Simulation summary

PET-OMAD-S (machine-learned potential) predicts that CrB-type YSi [Cmcm] has a G_VRH of 60.93 GPa, an E_Hill of 148.6 GPa, a Poisson's ratio (Voigt–Reuss–Hill average) of 0.219, a vL (polycrystal) of 6.061 km s⁻¹, a polycrystalline transverse sound velocity of 3.634 km s⁻¹ and a Debye temperature ΘD from the average sound velocity of 433.5 K.

TPSS predicts that orthorhombic Ti₂Cr [#63] (-2.4% [010] uniaxial strain) has a DOS within ~0.2 eV of EF of 1.324 states/eV per atom.

PBEsol predicts that orthorhombic CaO₂ [#33] has a calculated smallest direct gap of 3.622 eV.

PBEsol gives FeNi5 [P-6m2] a ΔEf of 0.0 eV/atom.

MS1 gives rhombohedral LiN₃ [#166] a calculated smallest direct gap of 4.598 eV.

r2SCAN predicts that monoclinic Ca₂Ga₄Se₇S [#6] has a mean bond length at the S site for 2-fold coordination of 2.311 Å and a mean bond length at the Se site for 2-fold coordination of 2.420 Å.

Measurements on SnO2 (P42/mnm) find a volume of 11.91 Å³/atom (diffraction). rigid-ion Morse (force field) predicts that rutile SnO2 [P42/mnm] has a V/N of 12 Å^3/atom.

PET-MAD-S 1.6 (machine-learned potential) predicts that cubic ScCu₄Al [#216] has a lowest optical-branch frequency at the BZ center (negative for an imaginary mode) of 101.0 cm⁻¹.

Experimentally, Na3Sb (P63/mmc) has a volume of 29.48 Å³/atom (diffraction). vdW-DF3-opt1 gives cubic Na₃Sb a V/N of 26 Å^3/atom.

PBEsol predicts that monoclinic BaGa₂O₄ [#4] (keeping the SrGa₂O₄ lattice) has a static relative permittivity of 9.

PBEsol gives orthorhombic AlNb₂Mo₃ [#65] (remark: without LO-TO splitting) an ω_max(Γ) of 341 cm⁻¹.

PBEsol predicts that AgZn2InO4 [I-42m] (-2% uniaxial strain along [110]) has a strain energy of 1.244 meV atom⁻¹ and a stress along the uniaxial loading direction (positive for tension) of -1.457 GPa.

HISS gives orthorhombic SbNS₂Cl₆ [#71] (pressure: 0.5 GPa) a calculated energy gap of 3.3 eV.

TM predicts that tetragonal ZnPt₅P [#123] has a DOS within ~0.2 eV of EF of 0.420 states/eV per atom.

HSE06 gives Sn3PbSi2 [Imm2] (on the lattice of Sn3GeSi2) a calculated energy gap of 0.3 eV.

SCAN predicts that BaGa2S2Se2 [Cccm] (on the lattice of BaAl2S2Se2) has a calculated smallest direct gap of 2.614 eV.

r2SCAN predicts that Cu3Ir4Sn2 [P-3m1] (on the lattice of Cu3Ir4Ge2) has a mean distance to the closest neighbouring atom of 2.529 Å and an average distance from the Sn site to its 8 nearest neighbors of 2.572 Å.

r2SCAN predicts that LiMgSeI [R3m] has a crystal density of 3.426 g/cm³, a mean distance to the closest neighbouring atom of 2.576 Å, a lattice parameter along the a axis of 4.284 Å, a lattice parameter c of 21.70 Å and an average distance from the Mg site to its 3 nearest neighbors of 2.565 Å.

r2SCAN predicts that monoclinic Be₃Zn₃TeSe₅ [#8] has a ΔEf of -0.8 eV/atom.

r2SCAN predicts that hexagonal MoPt [#187] (keeping the MoRu lattice) has a DOS within ~0.2 eV of EF of 0.684 states/eV per atom, a mean Fermi velocity ⟨vF⟩ of 6.206 10⁵ m/s, a Drude plasma energy ħω_p averaged over directions of 7.391 eV, a free-carrier plasma energy in the ab plane of 7.595 eV, a Drude plasma energy ħω_p along the c axis of 6.965 eV and a ρ × λ (directional average) of 6.239 10⁻¹⁶ Ω m².

r2SCAN predicts that tetragonal RbLiWO₄ [#82] (keeping the CsLiWO₄ lattice) has a calculated smallest direct gap of 5.149 eV.

PBEsol gives monoclinic YAgS₂ [#10] a static relative permittivity of 15.

r2SCAN gives AlB3N4 [P-4m2] (+3% uniaxial strain along [110]) a V/N of 7 Å^3/atom.

r2SCAN gives orthorhombic ordered Cd₀.₆Hg₀.₄Te [#44] a crystal density of 6.466 g/cm³, a mean distance to the closest neighbouring atom of 2.840 Å, a lattice parameter along the a axis of 4.646 Å, a cell length b of 23.20 Å, a lattice parameter c of 6.560 Å and an average distance from the Hg site to its 4 nearest neighbors of 2.846 Å.

optB88-vdW gives hcp Ir [P63/mmc] a DOS within ~0.2 eV of EF of 1.258 states/eV per atom and a mean Fermi velocity ⟨vF⟩ of 5.055 10⁵ m/s.

In the lab, MoSe2 (monolayer, P63/mmc) shows a highest zone-centre phonon of 355.1 cm⁻¹ (monolayer, 4 K, near-resonant Raman). optPBE-vdW gives 3R-MoSe2 [R3m] (remark: without LO-TO splitting) an ω_max(Γ) of 334 cm⁻¹.

rMS-RPBEl gives trigonal ScInAl₂O₆ [#164] a V/N of 11 Å^3/atom.

r2SCAN gives orthorhombic CaCu₂GeS₄ [#23] (remark: doubtful) a CBM effective mass of 0.74 m_e.

LAK gives hexagonal K₂AgAuTe₂ [#187] a V/N of 33 Å^3/atom.

r2SCANh predicts that monoclinic ordered Sn₀.₂₅Si₀.₇₅ [#8] has a calculated energy gap of 1.0 eV.

PBEsol gives monoclinic Sr₃CaAu₄As₄ [#12] a V/N of 23 Å^3/atom.

rev-vdW-DF2 gives rhombohedral ZnGeSe₂ [#160] a lowest optical-branch frequency at the BZ center (negative for an imaginary mode) of 37.79 cm⁻¹.